DFT results

IrPtGeSi (Pm, #6), (010) biaxial strain, ε∥ = +1%, ε⊥ = 0 / DFT-PBE / mean distance to the nearest neighbour 2.462 Å / shortest distance from Ge to its first shell of neighbours 2.482 Å / longest distance from Ge to its first shell of neighbours 2.982 Å
HfZrO4 (P-4m2, #115) / DFT (LDA) / calculated smallest direct gap 4.315 eV
Cd2SSe (R3m, #160) / PBEsol+U / hole mass (harmonic mean over directions) 0.200 m_e
W3MoSe8 (Imm2, #44) / rVV10 / hole mass (harmonic mean over directions) 0.930 m_e
Hf2GeSiO8 (Pm, #6) / PET-OMat-S (machine-learned potential) / lowest optical phonon at the zone centre (negative if imaginary) 89.88 cm⁻¹
BaSrZr2O6 (Pmm2) / HSE03 / calculated band gap 4.43 eV
SnSi3CGe3 (Cm), +2% uniaxial strain along [100] / DFT-PBEsol / lattice constant a 7.816 Å / lattice constant b 7.593 Å / lattice constant c 6.489 Å / density 4.614 g/cm³ / mean distance to the nearest neighbour 2.144 Å / shortest distance from Sn to its first shell of neighbours 2.262 Å
ZnCdHfGeO6 (R3, #146), under biaxial strain of +2.25% in the (0001) plane / PET-OMat-S (machine-learned potential) / energy relative to the unstrained cell 12.32 meV/atom / mean in-plane stress, positive in tension 7.503 GPa
Sn3Se4S2, isolated sheet, uniaxially strained in-plane by +1%, normal to a shortest lattice vector / HSE06@PBE / electron affinity 5.06 eV
CaMg2Bi2 (P-3m1, #164), under biaxial strain of -0.5% in the (0001) plane / DFT-r2SCAN / hole mass (harmonic mean over directions) 0.172 m_e / energy relative to the unstrained cell 0.453 meV/atom / mean in-plane stress, positive in tension -0.469 GPa [experimental value: unstrained CaMg2Bi2 (P-3m1): hole mass = 0.46 m_e (single crystal, density-of-states mass from room-temperature Seebeck and Hall data)]
K2Sn2Se5 (C2/c), +1% biaxial strain in the (010) plane / DFT-PBEsol / volume 30.0 Å³ per atom
gamma-TiH (P42/mmc, #131), under biaxial strain of +3% in the (001) plane / DFT-PBE / lattice constant a 3.037 Å / lattice constant c 4.469 Å / density 3.938 g/cm³ / mean distance to the nearest neighbour 1.885 Å / shortest distance from Ti to its first shell of neighbours 1.885 Å / longest distance from Ti to its first shell of neighbours 1.885 Å
Al5GaP6 (P31m), +0.8% biaxial strain in the (0001) plane / r2SCAN+D3(BJ)-ATM (remark: without LO-TO splitting) / highest zone-center phonon frequency 437 cm⁻¹
Cd6S5Se (P3m1, #156) / PET-MAD-S 1.6+D3(BJ) (machine-learned potential) / volume 25.5 Å³ per atom
PtNiGe2 (Pmc21, #26), +2.4% uniaxial strain parallel to [010] / revPBE / density of states within about 0.2 eV of the Fermi level 0.302 states/eV per atom
Al2PAs (P3m1, #156), +1.5% uniaxial strain parallel to [11-20] / DFT (LDA) / mean transverse strain -0.399 %
Li3V2SbO6 (C2/m) / MACE-MPA-0 (machine-learned potential) / bulk modulus 96 GPa
Pb2TiTaO6 (Pmm2, #25), under an applied pressure of 1.5 GPa / DFT-PBEsol / net magnetic moment 0.06 μB per atom
LiBiGe2O6 (P4/mmm, #123), under an applied pressure of 12 GPa / PET-OMat-S (machine-learned potential) / volume 10.3 Å³ per atom
TiW3Co8 (P-4m2, #115) / PET-OMat-S (machine-learned potential) / volume 12.0 Å³ per atom
ScInN2 (R-3m, #166), -4.5% uniaxial strain parallel to [0001] / revPBE (remark: doubtful: it includes the strain energy of another functional's geometry) / energy relative to the unstrained cell 42.26 meV/atom
Li2Zn3Te4 (P-43m), -0.8% biaxial strain in the (111) plane / PBE0@PBE / calculated band gap 3.00 eV
ScAl3N4 (P3m1, #156), in the GaAl3N4 lattice / DFT-HSE06 / calculated smallest direct gap 4.294 eV
BeSe (F-43m), on the lattice of BeS / r2SCAN+D4 / bulk modulus 151 GPa [experimental value: unstrained BeSe (zinc blende (B3), F-43m): bulk modulus = 92.2 GPa (powder, 300 K)]
Rb4ZrSe4 (P-43m, #215), in the Rb4TiSe4 lattice / optB88-vdW / calculated smallest direct gap 2.789 eV
Ga2AlPAs2 (P3m1, #156), under biaxial strain of +1% in the (0001) plane / DFT-PBEsol / calculated smallest direct gap 0.618 eV
KTaO3 (Pm-3m, #221), under biaxial strain of -3.6% in the (001) plane / DFT (LDA) / calculated smallest direct gap 2.716 eV [experimental value: unstrained KTaO3 (Pm-3m): smallest direct gap = 4.15 eV (295 K, spectroscopic ellipsometry)]
Fe3Al (P63/mmc, #194), under an applied pressure of 12 GPa / DFT-PBEsol / largest spin moment on one atom 2.045 μB / enthalpy relative to the Fm-3m structure 38.01 meV/atom [experimental value: Fe3Al (bcc, CsCl superlattice) at ambient pressure: ordered moment = 1.46 μB (for Fe, Fe I site)]
Ga2S2Te (I41md), +2.4% biaxial strain in the (001) plane / DFT-PBEsol / energy relative to the unstrained cell 5.086 meV/atom / mean in-plane stress, positive in tension 1.425 GPa
antiperovskite La3InN (Pm-3m), -3% biaxial strain in the (001) plane / DFT-PBEsol / volume 24.8 Å³ per atom [experimental value: unstrained La3InN (Pm-3m): volume = 26.96 Å³/atom (diffraction)]
Ba2TiSnO6 (P4/mmm, #123), under an applied pressure of 8 GPa / LAK / calculated band gap 3.56 eV
TaOTe (Pmn21, #31), in the TaOSe lattice / DFT-r2SCAN / calculated band gap 0.00 eV